According to r2SCAN+rVV10, Y6Ga3O2 [I4/mmm, no. 139] has a cell volume per atom of 22 Å³/atom.
According to r2SCAN+rVV10, PdBr [R-3m, no. 166] has a cell volume per atom of 22 Å³/atom.
According to DFT (r2SCAN), Sm2GeO2(BO3)2 [C2/c, no. 15] has a cell volume per atom of 12 Å³/atom. Measurements on Sm2GeO2(BO3)2 (Pbcn) find a volume of 10.91 Å³/atom (293 K, diffraction).
According to DFT (r2SCAN), Pd13Sn9 [P3121, no. 152] has a cell volume per atom of 18 Å³/atom.
According to hybrid DFT (HSE06), ordered CdSe0.5S0.5 [P3m1, no. 156] has a cell volume per atom of 27 Å³/atom.
According to DFT (r2SCAN), CuV5O12 [C2, no. 5] has a cell volume per atom of 13 Å³/atom.
At the hybrid DFT (HSE06) level, Mg8Al8PO8N7 [P1, no. 1] shows a cell volume per atom of 12 Å³/atom.
According to DFT (r2SCAN), fcc gallium has a cell volume per atom of 18 Å³/atom. As measured, Ga (Cmcm) has a volume of 18.68 Å³/atom (257 K, diffraction).
At the DFT (PBEsol) level, B2 NiGa [Pm-3m, no. 221] shows a cell volume per atom of 12 Å³/atom. In the lab, it shows a volume of 12.02 Å³/atom (diffraction).
According to PBE0, Sr3LaMg8(PO4)8 [P3, no. 143] has a cell volume per atom of 14 Å³/atom.
At the r2SCAN+rVV10 level, C4O2N10 [P21/c] shows a cell volume per atom of 12 Å³/atom.
At the DFT (r2SCAN) level, Mn5GeB2 [I4/mcm, no. 140] shows a cell volume per atom of 11 Å³/atom.
At the DFT (r2SCAN) level, Li8Ta7MoO24 [Cm, no. 8] shows a cell volume per atom of 10 Å³/atom.
At the DFT (r2SCAN) level, Sc3GaO [Pm-3m, no. 221] shows a cell volume per atom of 16 Å³/atom.
At the r2SCAN+rVV10 level, zinc silicate-III [Pnma, no. 62] shows a cell volume per atom of 12 Å³/atom. Experimentally, Zn2SiO4 (R-3) has a volume of 12.46 Å³/atom (diffraction).
At the DFT (r2SCAN) level, Ni2Ir [Immm] shows a cell volume per atom of 12 Å³/atom.